DFT results

Within r2SCANh, a neutral Cd vacancy in Cd2Zn2PSe2Br [P2221] (Cd-rich) is found to have a formation energy of 2.44 eV. Within DFT-PBEsol, Na2AlThHO4 [I4/mcm] is found to have a computed energy gap of 3.51 eV. Within DFT-r2SCAN, the (20-1) surface of tantalum tungsten nitride (Ta35WN18) [Cm] is found to have a specific surface energy of 2.73 J m-2. calcium beryllium vanadium oxide (Ca7BeV4O12) [P3m1] was studied in DFT-HSE06, where its mean atomic volume equals 12.0 Å3/atom. Within DFT-r2SCAN, HfW2B3 [Pnma] is found to have a compression modulus of 303 GPa. MgAu2P2S6 [C2/m] was studied in r2SCANh, where its computed energy gap equals 2.82 eV. CaY7Ag2GeSi6As3 [R3m] was studied in DFT-r2SCAN, where its mean atomic volume equals 22.2 Å3/atom. bismuth hafnium telluride (Bi12Hf9Te16) [P-3] was studied in r2SCAN+rVV10, where its magnetization M equals 0.00 μB/atom. Ba7CuFe8As16O44 [Pm] was studied in r2SCAN+U, where its shear modulus G equals 33 GPa and its tensile modulus equals 84 GPa. MgAl2Si10O24 [P1] was studied in evGW0, where its computed energy gap equals 8.57 eV. Within r2SCAN+U, MoO3 [P213] is found to have a compression modulus of 69 GPa. iron boride (Fe3B2) [P4/mbm] was studied in DFT-r2SCAN, where its formation energy from the elements equals -0.25 eV/atom. Within DFT-r2SCAN, MoIr2 [P21/m] is found to have a density ρ of 18.35 g/cc, an energy above the lowest-energy combination of other phases of -14 meV/atom, a cohesion energy of 6.99 eV/atom and a D(EF) of 0.45 per eV per atom. lanthanum iridium oxide (La4IrO7) [C2/m] was studied in DFT-r2SCAN (remark: the magnetic order is undecided), where its maximum atomic magnetic moment μ_max equals 0.17 Bohr magnetons, its net magnetization equals 0.02 T, its abs((N_↑ − N_↓)/(N_↑ + N_↓)) at EF equals 26 % and its magnetic energy difference ΔE = E_other − EFM (lowest-energy other order) equals 0.0 meV per magnetic atom. Pt4ZnGa4Si3 [P-42m] was studied in DFT-r2SCAN, where its formation energy from the elements equals -0.57 eV/atom. CsNbTeO6 [P312] was studied in DFT-r2SCAN, where its shear modulus G equals 21 GPa and its tensile modulus equals 56 GPa. Within DFT-r2SCAN, the Y-Ag-Bi compound Y5AgBi3 [P63/mcm] is found to have a mean atomic volume of 27.3 Å3/atom. CoSi2O6 [C2] was studied in r2SCAN+U, where its computed energy gap equals 1.52 eV. Within DFT-r2SCAN, MnGa3Nb11WO36 [P1] (remark: the magnetic order is undecided) is found to have a maximum atomic magnetic moment μ_max of 3.98 Bohr magnetons, a net magnetization of 0.09 T and a magnetic energy difference ΔE = E_other − EFM (lowest-energy other order) of 0.0 meV per magnetic atom. Within r2SCAN+rVV10, RbBa6SrBi3Te3 [R3] is found to have a mean atomic volume of 41.3 Å3/atom. GaSi3Sb [Cc] was studied in DFT-HSE06, where its computed energy gap equals 0.88 eV. Within HSE06+D3, lead oxide (PbO) [Cmcm] is found to have a computed smallest direct band-gap energy Eg,dir of 2.72 eV, a computed band gap with SOC of 2.44 eV, a density ρ of 8.57 g/cc and an energy above the lowest-energy combination of other phases of 49 meV/atom. As measured, PbO (P4/nmm) has a smallest direct gap of 2.84 eV (300 K, optical absorption). As measured, PbO (phase not stated) has a density of 9.53 g/cm³ (specific gravity; yellow lead oxide, sold as litharge). As measured, PbO (α-PbO litharge, tetragonal, P4/nmm) has a band gap of 1.92 eV. Within r2SCAN+U, bismuth iron aluminum oxide (Bi4FeAl3O12) [R3c] is found to have a formation energy from the elements of -2.13 eV/atom. Within DFT-r2SCAN, Ca2AuC6 [P-3m1] is found to have a compression modulus of 110 GPa.